{"compound": "PtNi₂In₄", "space_group": "#166", "method": "mBEEF", "density of electronic states g(E) within roughly 0.2 eV on either side of the Fermi level [states/eV per atom]": 0.534}
{"compound": "NaHgPS4", "space_group": "I-4", "method": "PET-MAD-S 1.6+D3(BJ) (machine-learned potential)", "E_f [eV per atom]": -0.61}
{"compound": "Fe₃Ge", "space_group": "#221", "method": "PBEsol+DMFT", "max. long-lived d moment (PM state) [μB]": 1.755, "largest instantaneous d-shell magnetic moment [μB]": 2.312}
{"compound": "Co₃Ni", "space_group": "#187", "system": "at a pressure of 8 GPa", "method": "optB86b-vdW+SOC", "density of electronic states g(E) within roughly 0.2 eV on either side of the Fermi level [states/eV per atom]": 0.957, "largest local spin magnetic moment μ_spin [μB]": 1.556, "largest orbital moment magnitude on any atom [μB]": 0.064}
{"compound": "α-WSnO₄", "system": "[010]–[001] shear strain: +2.4%", "method": "PBE0", "remark": "doubtful: the differences between the cells may be largely numerical noise or rounding", "calculated band gap Eg [eV]": 2.84, "expt.": "unstrained WSnO4 (α (orthorhombic), Pnna): band gap = 1.7 eV (indirect, approximate)"}
{"compound": "C8H6N2O2Te4", "space_group": "P-1", "system": "at 1.5 GPa", "method": "r²SCAN+D3(BJ)+SOC", "calculated band gap Eg [eV]": 0.00}
{"compound": "zincblende MgTe", "system": "at a pressure of 1.5 GPa", "method": "PBEsol", "average volume per atom [A^3/atom]": 32.1, "expt.": "MgTe (P63mc) at ambient pressure: volume = 32.42 Å³/atom (diffraction)"}
{"compound": "TaTi2Mo3", "space_group": "I4/mmm", "method": "PET-MAD-S 1.6 (machine-learned potential)", "minimum optical phonon frequency ω_min at the Γ point (imaginary modes negative) [cm-1]": 73.01}
{"compound": "MnC₁₈N₅H₁₆O₄", "space_group": "#2", "system": "+1.5% [001] uniaxial strain", "method": "r2SCAN", "remark": "doubtful", "hole effective mass mh* harmonically averaged over directions [m_0]": 1.446}
{"compound": "chalcopyrite MgGeP₂", "method": "MS1", "onset of the high-absorption region (α ≥ 10/μm) [eV]": 2.748, "R at 589 nm [%]": 27.84, "real part of the complex refractive index at 589 nm": 3.234, "extinction coefficient κ (λ = 589 nm)": 0.000, "real part of the complex refractive index at 193 nm": 1.806, "extinction coefficient κ (λ = 193 nm)": 2.408}
{"compound": "HfW₂S₈", "space_group": "#164", "method": "PET-OMAD-S+D3(BJ) (machine-learned potential)", "remark": "doubtful: it relaxed to a cell whose proportions differ from the given one's by over 8%", "C11 [GPa]": 71.58, "C12 [GPa]": 64.16, "C13 [GPa]": 22.66, "C33 [GPa]": 29.93, "C44 [GPa]": 15.51}
{"compound": "C₆N₄", "space_group": "#14", "system": "at a pressure of 8 GPa", "method": "HSE06+D3", "d_max from N to its first coordination shell [angstrom]": 1.149, "dilatation ΔV/V [%]": -27.82}
{"compound": "CrW₃C₂N₂", "space_group": "#156", "method": "HSE06", "calculated band gap Eg [eV]": 0.00}
{"compound": "MnCo₂Pt₉", "space_group": "#123", "method": "PBEsol", "magnetic moment per atom [μB/atom]": 0.82}
{"compound": "Ba2BiH", "space_group": "P4/nmm", "method": "r2SCAN", "θD from the mean sound velocity [K]": 188.9}
{"compound": "Ta2FeCu", "space_group": "P4/mmm", "system": "on the lattice of Hf2FeCu", "method": "r2SCAN", "density of electronic states g(E) within roughly 0.2 eV on either side of the Fermi level [states/eV per atom]": 0.860, "spin polarization around the Fermi energy [%]": 33.18, "GH [GPa]": 34.65, "modulus of elasticity (Hill average) [GPa]": 95.75, "C11 [GPa]": 187.2, "C12 [GPa]": 108.6}